Benchmark for MgSb2H2F14 (Pnma)

### Volume
| source | value | notes |
|---|---|---|
| DFT (r2SCAN) | 14.05 Å³/atom | calculated |
| measured | 14.14 Å³/atom | diffraction |